PET-OMAD-S (machine-learned potential) predicts that ZnO (space group F-43m) (+1.2% uniaxial strain along [001]) has a volume of 11.8 Å³/atom. In experiments on unstrained ZnO (P63mc), the volume is 11.90 Å³/atom (293 K, diffraction).